DFT results

BaAgSbSe3 (space group P21/m) / r2SCAN+SOC (remark: doubtful: it includes the strain energy of another functional's geometry) / formation energy -0.94 eV per atom
NbTaBaO₆ (space group Cm, #8), under uniaxial strain of +1.5% in the [001] direction, other dimensions fixed / TASK / calculated smallest direct gap 4.670 eV
SnHf₂ (space group I4/mmm, #139) / DFT-PBEsol / elastic constant C13 83.02 GPa / elastic constant C33 189.4 GPa / elastic constant C44 93.24 GPa / Poisson's ratio (Hill average) 0.323
Cs4Cd2SeS3 (space group Cm) / r2SCAN+D3(BJ)-ATM (remark: doubtful) / hole mass (harmonic mean over directions) 1.881 m_e
Ni5Ag (space group P4/mmm) / DFT-PBEsol / density of states within about 0.2 eV of the Fermi level 1.504 states/eV per atom / spin polarisation near the Fermi level -75.52 % / largest spin moment on one atom 0.675 μB
Pb₂Tl₂S₃ (space group C2/m, #12), biaxially strained by -2% in the (001) plane / rVV10 / energy relative to the unstrained cell 4.928 meV/atom / mean in-plane stress, positive in tension -1.371 GPa
SnCu₄GeS₆ (space group Cm, #8), biaxially strained by +3% in the (100) plane / DFT-HSE06 / volume 20.3 Å³ per atom
CrNaCsCl₆ (space group P312, #149), at the lattice parameters of CsNaMoCl₆ / DFT-PBEsol / lowest optical phonon at the zone centre (negative if imaginary) 14.44 cm⁻¹
CaSrCl₂Br₂ (space group P1̄, #2) / SevenNet-l3i5 (machine-learned potential) / bulk modulus 19 GPa
VYO₄ (space group P4/nbm, #125) / DFT-PBEsol / formation energy -3.05 eV per atom
Hf2N2S (space group P-3m1), at 2 GPa / DFT-HSE06 / calculated smallest direct gap 3.039 eV
La2IrTe (space group R-3m) / HSE03 / volume 30.2 Å³ per atom
AuNaO₂ (space group C2/m, #12) / RPA@r2SCAN / formation energy -0.85 eV per atom
MoW₂S₆ (space group Cm, #8), biaxially strained by +1.2% in the (001) plane / HSE06+D3(BJ) / calculated band gap 1.36 eV
In₂AgPSe₂ (space group I4̄m2, #119), (001)-plane biaxial strain: +1%, cell clamped out of plane / PET-MAD-S 1.6 (machine-learned potential) (remark: without LO-TO splitting) / highest zone-center phonon frequency 301 cm⁻¹
Mo₆Ta₂Zr (space group P3̄1m, #162) / MS1 / volume 16.5 Å³ per atom
In₆ScY (space group P4/mmm, #123) / MS0 / formation energy -0.43 eV per atom
Zn₃Mg₂S₃Te₂ (space group R3m, #160), +1% uniaxial deformation along [11̄00] / DFT-r2SCAN / volume 24.5 Å³ per atom
WPd2In (space group P4/mmm) / PET-MAD-S 1.6 (machine-learned potential) / formation energy -0.12 eV per atom
HgCdSeTe (space group R3m, #160) / WC / formation energy -0.32 eV per atom
In₄Pt (space group Pm3̄m, #221) / r2SCAN-L / density of states within about 0.2 eV of the Fermi level 0.600 states/eV per atom
Au₂TiHf (space group P4mm, #99), at 2.5 GPa / DFT-PBEsol / volume 17.4 Å³ per atom
zincblende MgSe / MACE-MPA-0+D3(BJ) (machine-learned potential) / volume 26.1 Å³ per atom
BaCaGa4O8 (space group Imm2), at 20 GPa / DFT-PBEsol / volume 11.8 Å³ per atom [experimental value: BaCaGa4O8 (Imm2) at ambient pressure: volume 14.01 Å³/atom (293 K, diffraction)]